First-principles data

PBE run on InAl2P3 (P3m1), at 2 GPa finished: V/N = 22.0 Å3/atom
PBE+D3(BJ) run on CuAlAsI (R3m) finished: V/N = 22.5 Å3/atom
PBEsol run on CaTiO3 (calcium titanium trioxide) (P4mm) finished: V/N = 11.6 Å3/atom [measured: CaTiO3 (Pnma): volume = 11.17 Å³/atom (diffraction)]
MACE-MPA-0 (machine-learned potential) run on Pt3GeSi (Cmcm), -1% biaxial strain in the (001) plane finished: V/N = 15.6 Å3/atom
MEAM (force field) run on Fe5Ni3 (Im-3m) finished: V/N = 11.6 Å3/atom
PBE run on SiC (carborundum) (Cm) finished: V/N = 11.1 Å3/atom [measured: SiC (24-layer polytype, R3m): volume = 10.37 Å³/atom (diffraction)]
PET-OMat-S (machine-learned potential) run on VNbCN (P3m1), -3% biaxial strain in the (0001) plane finished: V/N = 9.6 Å3/atom
EAM (force field) run on Fe6PtPd (P4/mmm) finished: V/N = 12.3 Å3/atom
PBEsol run on Ruddlesden-Popper Sr2ZrO4 (I4/mmm) finished: V/N = 15.2 Å3/atom
PBE run on ScAlN2 (I4_1/amd), at 9 GPa finished: V/N = 9.8 Å3/atom
r2SCAN run on Co3Fe (Pm-3m) finished: V/N = 11.0 Å3/atom
PET-MAD-S 1.6 (machine-learned potential) run on LaFe2Si2 (I4/mmm) finished: V/N = 16.5 Å3/atom